First-principles data

With GGA-PBE, we obtain for a 2D form of PdPtS4 an ionization potential of 6.29 eV. With DFT-LDA, we obtain for Al3Ir [R-3m] (remark: doubtful) a mean Fermi velocity of 6.353 10⁵ m/s. Calculations on MgO6Sn2Zn [R3] with GGA-PBE yield an energy of formation of -1.80 eV per atom. Calculations on cubic elpasolite F6KRb2V (-3.6% axial strain in the [111] direction) with GGA-PBEsol yield a volume of 17.2 Å³ per atom. Experimentally, unstrained F6KRb2V (Fm-3m) has a volume of 17.36 Å³/atom (diffraction). With LDA+U, we obtain for cubic perovskite LaO3Sc [Pm-3m] a computed smallest direct gap of 2.775 eV. In the lab, LaO3Sc (Pnma) shows a band gap of 6.0 eV (onset of optical conductivity). Calculations on rutile TiO2 [P42/mnm] (+2% uniaxial strain along [100]) with HSE yield a computed smallest direct gap of 3.430 eV. In experiments on unstrained TiO2 (rutile, P42/mnm), the smallest direct gap is 3.2 eV. Calculations on ordered In0.5Al1.5O3 [R3] (biaxially strained by -0.75% in the (10-10) plane) with PBE0@PBE yield a computed band gap of 5.96 eV. With GGA-PBEsol, we obtain for monoclinic Cu6Sn5 (biaxially strained by +2% in the (001) plane) a density of states within about 0.4 eV of the Fermi level of 0.342 states/eV per atom, an energy relative to the unstrained cell of 6.486 meV/atom and a mean in-plane stress, positive in tension of 2.858 GPa.